DFT results

1. titanium dioxide-II (010), 8.4 Å film: SCAN valence band maximum below the vacuum level 7.5 eV; vs experiment: TiO2 (phase not stated): ionisation energy 7.3 eV
2. magnesium titanate (C2/m, no. 12), neutral titanium-site vacancy, 30-atom cell: r²SCAN calculated energy of the lowest unoccupied state relative to the highest occupied state 0.311 eV
3. Hf2CSi (100) (Pmn2_1, no. 31), 4.8 Å film: r²SCAN (remark: doubtful: it includes the strain energy of another functional's geometry) surface energy per unit area 2.5 J/m^2
4. MgZn5O6 (P3m1, no. 156), neutral oxygen-site vacancy (site 6 of 6), 36-atom cell: HSE06@PBE calculated largest eigenvalue gap in the neighborhood of the Fermi level 1.289 eV, calculated energy of the lowest unoccupied state relative to the highest occupied state 1.289 eV
5. InGaN2 (P-4m2, no. 115), lead incorporated on the indium sublattice, under -0.5% of biaxial strain in the (001) plane (on the ordered crystal's own axes), 1 in 8: PBEsol (remark: doubtful) calculated largest eigenvalue gap in the neighborhood of the Fermi level 0.582 eV; vs experiment: In0.5Ga0.5N (alloy, wurtzite, P63mc): band gap 1.75 eV (film, 295 K, optical absorption)
6. barium tellurite (001) (P2_1/m, no. 11), 20.3 Å film: r²SCAN surface energy per unit area 0.2 J/m^2
7. Ge5Si (P3m1, no. 156), phosphorus incorporated on the silicon sublattice, 1 in 4: revPBE (remark: doubtful: it includes the strain energy of another functional's geometry) substitution energy E_sub 0.2 eV
8. Y2TiNiO6 (P2_1/c, no. 14): SevenNet-0 (machine-learned potential) Hill shear modulus 67.54 GPa, Hill-averaged Young's modulus 176.7 GPa, highest phonon frequency at q = 0 for the cell used in the calculation 639.2 1/cm, mixing enthalpy with respect to Pnma YTiO3 and Pnma YNiO3 -263.6 meV per atom, Poisson's ratio (Voigt–Reuss–Hill average) 0.308, isotropic aggregate V_P 6.652 km/s
9. HfNb2VC4 (11-20) (R3m, no. 160), 7.9 Å film: PBEsol electronic density of states near the Fermi level (within about 0.2 eV) 0.412 states/eV per atom
10. K3RbNa4Te4 (P-43m, no. 215): PBEsol volumetric mass density 2.846 g/cm3, average nearest-neighbor distance ⟨d_NN⟩ 3.348 Å, lattice parameter a 7.773 Å, average nearest-neighbor distance around Rb (CN = 4) 3.422 Å, average nearest-neighbor distance around K (CN = 4) 3.348 Å
11. BiNbC2 (R3m, no. 160), atomically thin sheet, 4 layers: PBE+D3(BJ) (remark: doubtful) WF 5.6 eV
12. RuCoPd2Si8 (R-3m, no. 166): PET-OMat-S (machine-learned potential) C44 45.52 GPa, highest phonon frequency at q = 0 for the cell used in the calculation 357.0 1/cm
13. SiGeO4 (100) (P2_1, no. 4), 4.4 Å film: HSEsol calculated band gap 6.0 eV
14. mercury (11-20) (P6/mmm, no. 191), 5.6 Å film: PBEsol (remark: doubtful: it includes the strain energy of another functional's geometry) surface energy per unit area 0.4 J/m^2
15. Sn2SiGeO8 (Imm2, no. 44): PBEsol low-frequency dielectric constant 22
16. CaAl2C2 (110) (P2/m, no. 10), 10.0 Å film: PBE average nearest-neighbor distance ⟨d_NN⟩ 2.034 Å, height difference between the highest and lowest nuclei in the film 8.381 Å, shortest interatomic contact 1.503 Å
17. L10 AgPd: PET-MAD-S 1.6 (machine-learned potential) Hill shear modulus 40.74 GPa, Hill-averaged Young's modulus 110.1 GPa, enthalpy of mixing ΔH_mix with respect to pure Fm-3m silver and Fm-3m palladium -31.46 meV per atom, Poisson's ratio (Voigt–Reuss–Hill average) 0.351, isotropic aggregate V_P 4.002 km/s, polycrystalline transverse sound velocity 1.918 km/s
18. Zn5SeTe4 (I-4, no. 82): HSE06@PBE calculated direct gap E_g,dir 2.155 eV
19. CoCuSi4 (R-3m, no. 166): MACE-MPA-0 (machine-learned potential) bulk modulus B 136 GPa
20. alpha-quartz silica (P3_221, no. 154): PBEsol V/N 13 Å^3/atom; vs experiment: volume 12.54 Å³/atom (diffraction)
21. SnSi4C5 (P3m1), neutral Si vacancy (site 4 of 4), 30-atom cell, from the pure elements: PET-OMat-S (machine-learned potential) ΔE_f 7.2 eV
22. Pd3IrCo12 (P-6m2, no. 187): r²SCAN (remark: doubtful: it includes the strain energy of another functional's geometry) mixing enthalpy with respect to P-6m2 IrCo3 and P-6m2 PdCo3 16.66 meV per atom
23. InGaPAs (R3m), Sn substituting for P (next to 1 Ga and 3 In), 1 in 8: LDA (remark: doubtful: the moment doesn't fit the electron count, so bands are partly filled on this k-mesh) total spin magnetic moment of the cell 0.622 Bohr magnetons, maximum local spin moment 0.193 Bohr magnetons
24. CoCu2 (001) (I4/mmm, no. 139), 16.5 Å film: PBEsol net magnetic moment μ 0.6 μ_B/atom